First-principles data

GW (G0W0@PBE) predicts that alpha-LiAlO$_{2}$ (under 6 GPa) has a theoretical band gap of 9.42 eV.

rigid-ion Morse (force field) predicts that BaSrZr2O6 [Pmm2] (-1.5% uniaxial strain along [001]) (remark: doubtful) has an energy relative to the unstrained cell of 3.958 meV/atom and a uniaxial stress, positive in tension of -5.947 GPa.

Experiment gives ZnSb (Pbca) a volume of 24.41 Å³/atom (diffraction). DFT-PBEsol predicts that orthorhombic ZnSb [Pbca] has a volume of 23.8 Å³/atom.

DFT-PBE gives Co8 Mo1 Nb1 Ta2 [P3m1] (ε_[0001] = -0.8%, uniaxial) a magnetic moment of 0.46 μB/atom.

DFT-PBE gives rutile GeO2 [P42/mnm] (+2.25% biaxial strain in the (001) plane) a strain normal to the (001) plane of -1.239 %.

rev-vdW-DF2 predicts that ordered Ge$_{0.5}$Sn$_{0.5}$C [R3m] has a density of states within about 0.2 eV of the Fermi level of 0.216 states/eV per atom and a mean Fermi velocity of 4.225 10⁵ m/s.

PET-MAD-S 1.6 (machine-learned potential) gives HfZr3O8 [P-4m2] (-1% uniaxial strain along [001]) a volume of 11.2 Å³/atom.

DFT-r2SCAN predicts that ordered W$_{0.375}$Mo$_{0.625}$N [C2/m] (ε_[001] = +2%, uniaxial) has a density of states within about 0.4 eV of the Fermi level of 0.419 states/eV per atom, an energy relative to the unstrained cell of 5.427 meV/atom and a uniaxial stress, positive in tension of 8.582 GPa.